Simulation summary

compound; space group; case; theory; computed smallest direct gap [eV]; measured
lithium metagermanate; Cmc2₁, #36; -; PBE+D3(BJ); 3.735; optical gap 6.0 eV
CdZnS2; P3m1; -1% biaxial strain in the (11-20) plane; PBE; 1.465; -
BaMg₂P₂; P3̄m1, #164; +1.2% biaxial strain parallel to (101̄0); SCAN; 2.058; -
K₂PdO₂; Immm, #71; -; PBEsol+U; 1.451; -
MgCd₃Te₄; P3m1, #156; -; PBE0@PBE; 2.283; -
defect chalcopyrite HgAl₂Te₄; -; at a pressure of 2 GPa; mBJ; 1.774; -
Hf₂ZrO₆; I4/mmm, #139; -; HSE06@PBE; 5.504; -
indium monoselenide; Pnnm, #58; -; PBEsol+D3; 1.002; InSe (rhombohedral, R3m): smallest direct gap 1.35 eV
2H-lead iodide; -; -3.6% biaxial strain parallel to (0001); PBE+D3(BJ); 2.254; unstrained PbI2 (hexagonal, P-3m1): band gap 2.32 eV (298 K)
Zn6SSe3Te2; P3m1; at 1.5 GPa; HSE06@PBE; 1.190; -
FeSi-type ruthenium monosilicide; P2₁3, #198; -; HSEsol; 0.930; band gap 0.31 eV (activated resistivity)
trigonal Te; P3121; +2% biaxial strain in the (0001) plane; PBE+D4; 0.360; unstrained Te (P3221): band gap 0.33 eV
MgZn₃O₄; Pm, #6; at a pressure of 2 GPa; HSE06@PBE; 3.041; MgZn3O4 (alloy, P63mc): band gap 3.83 eV (film, optical absorption)
MgCd₅S₃Te₃; Pm, #6; +2.4% biaxial strain parallel to (001); PBE; 0.622; -
LaYTa₂O₈; P2, #3; -; r2SCAN; 4.627; -
ScB2N3; P3m1; -; GW (G0W0 from PBE); 2.342; -